PBE+D3 gives AlN in F-43m a theoretical band gap of 3.30 eV. Measurements on it find a band gap of 5.34 eV (zincblende).

r2SCAN+D3(BJ) gives an atomically thin sheet of ordered WS0.5Se1.5 in No. 12 (2 layers) a theoretical band gap of 1.37 eV.

r2SCAN meta-GGA gives the (100) surface plane of TiMoCo2Si2 in No. 31 (7.2 Å film) a theoretical band gap of 0.00 eV.

r2SCAN meta-GGA gives the (110) surface plane of NaNO2 in No. 44 (9.1 Å film) a theoretical band gap of 2.87 eV. As measured, bulk NaNO2 (Imm2) has an optical gap of 3.14 eV (293.15 K, optical absorption edge).

DFT (PBE) predicts that Ce3HfO8 in No. 221 has a theoretical band gap of 1.81 eV.

rev-vdW-DF2 gives an atomically thin sheet of HfSeTe in No. 156 (3 layers) a theoretical band gap of 0.00 eV.

HSE06@PBE predicts that ordered Al0.5In1.5O3 in No. 146 has a theoretical band gap of 3.06 eV.

DFT (PBE) predicts that Zr3GeO8 in No. 121 has a theoretical band gap of 4.10 eV.

HSE06@PBE gives YLuO3 in No. 161 a theoretical band gap of 6.38 eV.

HSE06 hybrid DFT gives MgCd2Zn3Se6 in No. 157 a theoretical band gap of 2.34 eV.

DFT (PBE) predicts that a sheet of Ge2Bi2InGaSe8 has a theoretical band gap of 0.41 eV.

DFT (PBE) predicts that YN in Fm-3m (remark: doubtful: the gap is so narrow that the bands may be crossed or inverted) has a theoretical band gap of 0.10 eV. Experiment gives it a band gap of 1.5 eV.

DFT (PBEsol) gives KCu3O2 in No. 166 a theoretical band gap of 1.25 eV.

HSE06@PBE predicts that the (10-10) surface plane of w-BN (4.4 Å film) has a theoretical band gap of 5.53 eV. In experiments on bulk BN (hexagonal, P63/mmc), the band gap is 6.4 eV (approximate).

WC gives the (11-20) surface of MnBi in P63/mmc (6.3 Å film) a theoretical band gap of 0.00 eV. Experiment gives bulk MnBi (low-temperature phase, NiAs type, P63/mmc) a band gap of 0 eV (metallic, no gap).

DFT-LDA predicts that a (110) surface slab of CaAu2Cd (about 7 Å thick, with In for the outermost Ca) has a theoretical band gap of 0.00 eV.